First-principles data

CaC2-type barium peroxide, biaxially strained by -1% in the (110) plane by MACE-MPA-0 (machine-learned potential) → volume 17.2 Å³ per atom; vs lab value: unstrained BaO2 (I4/mmm): volume 16.52 Å³/atom (diffraction)
L10 PtMn by PBE (remark: doubtful: it includes the strain energy of another functional's geometry) → formation energy -0.54 eV per atom
orthorhombic TaNi$_{3}$, -1.2% strain applied along the [001] axis by PET-OMat-S (machine-learned potential) → volume 12.2 Å³ per atom; vs lab value: unstrained TaNi3 (Pmmn): volume 12.34 Å³/atom (diffraction)
Li3Fe3NbO8 (R-3m) by PW91 → density of states within about 0.4 eV of the Fermi level 0.322 states/eV per atom, spin polarisation near the Fermi level -78.26 %, largest spin moment on one atom 3.860 μB
Cu$_{2}$OSe (P$\bar{4}$m2, no. 115) by PET-OMat-S (machine-learned potential) → volume 15.4 Å³ per atom
RuNiSi$_{2}$ (P2$_{1}$, no. 4), biaxially strained by +1.6% in the (100) plane by LDA → energy relative to the unstrained cell 6.873 meV/atom, mean in-plane stress, positive in tension 5.871 GPa
SiGeP$_{2}$O (P2$_{1}$, no. 4), biaxially strained by +1% in the (010) plane by HSE06@PBE → calculated smallest direct gap 2.295 eV
In$_{2}$AlP$_{2}$Sb (Imm2, no. 44), biaxially strained by -3% in the (001) plane by PBE0 → calculated band gap 1.76 eV
HgZnGaSb$_{2}$ (P2/m, no. 10) by PET-OMAD-S (machine-learned potential) → volume 24.9 Å³ per atom
rhombohedral antimony, -2.25% strain applied along the [1$\bar{1}$00] axis by PBE → lattice constant a 4.312 Å, lattice constant c 11.59 Å, density 6.406 g/cm³, mean distance to the nearest neighbour 2.928 Å, shortest distance from Sb to its first shell of neighbours 2.928 Å, longest distance from Sb to its first shell of neighbours 3.424 Å; vs lab value: unstrained Sb (arsenic structure, R-3m): a = 4.31, c = 11.279 Å (299 K, X-ray diffraction); unstrained Sb (hexagonal, R-3m): density 6.684 g/cm³ (298 K)
CaCu5-type SrCu$_{5}$, biaxially strained by -1% in the (0001) plane by PET-OMAD-S (machine-learned potential) (remark: without LO-TO splitting) → highest zone-center phonon 243 cm⁻¹
hafnium silicate (HfSiO$_{4}$) (Imm2, no. 44) by TPSS (remark: doubtful) → hole mass (harmonic mean over directions) 2.497 m_e
MnFeNi$_{2}$ (Pmmm, no. 47), biaxially strained by +0.8% in the (001) plane by PBEsol (remark: not the ground state) → calculated band gap 0.00 eV
cubic PbHfO3 (Pm-3m) by PET-OMAD-S (machine-learned potential) → longitudinal speed of sound in a polycrystal 5.279 km/s, transverse speed of sound in a polycrystal 2.902 km/s, elastic Debye temperature 400.8 K
NiAs-type PtSb (P6$_{3}$/mmc, no. 194), biaxially strained by -2% in the (0001) plane by PET-OMAD-S (machine-learned potential) → energy relative to the unstrained cell 8.917 meV/atom, mean in-plane stress, positive in tension -3.474 GPa
MnLaYO4 (I4mm) by SevenNet-0 (machine-learned potential) (remark: doubtful: it relaxed to a cell whose proportions differ from the given one's by over 8%; without LO-TO splitting) → highest zone-center phonon 645 cm⁻¹
brookite TiO2 (Pbca), -1.5% uniaxial strain along [010] by PBE → longest distance from O to its first shell of neighbours 2.088 Å, mean transverse strain 0.530 %
willemite-II silicon nitride (I$\bar{4}$3d, no. 220), biaxially strained by +3% in the (111) plane by GFN1-xTB (tight binding) → calculated smallest direct gap 4.494 eV; vs lab value: unstrained Si3N4 (γ, spinel, Fd-3m): band gap 5.05 eV
h-boron nitride (P6$_{3}$/mmc, no. 194) by rev-vdW-DF2 → formation energy -1.37 eV per atom; vs lab value: formation enthalpy -254.4 kJ/mol (hexagonal, 298 K)
tetragonal MgCuO₂ (No. 129) by PBE (remark: doubtful) → density of states within about 0.2 eV of the Fermi level 0.320 states/eV per atom
alpha-MoB2 (P6/mmm) by r²SCAN → density of states within about 0.2 eV of the Fermi level 0.478 states/eV per atom, mean Fermi velocity 6.657 10⁵ m/s, shear modulus (Hill average) 169.2 GPa, Young's modulus (Hill average) 430.1 GPa, elastic constant C11 618.3 GPa, elastic constant C12 132.9 GPa; vs lab value: MoB2 (phase not stated): Young's modulus 569 GPa
VGe2As, sheet, +1% biaxial strain in its plane by r2SCAN+rVV10 → density of states within about 0.2 eV of the Fermi level 0.399 states/eV per atom
Ta$_{3}$MoO$_{6}$ (R3, no. 146) by PBEsol → volume 11.1 Å³ per atom
Si$_{5}$GeN$_{8}$ (Pm, no. 6), +1.5% strain applied along the [100] axis by HSE06@PBE → calculated band gap 5.60 eV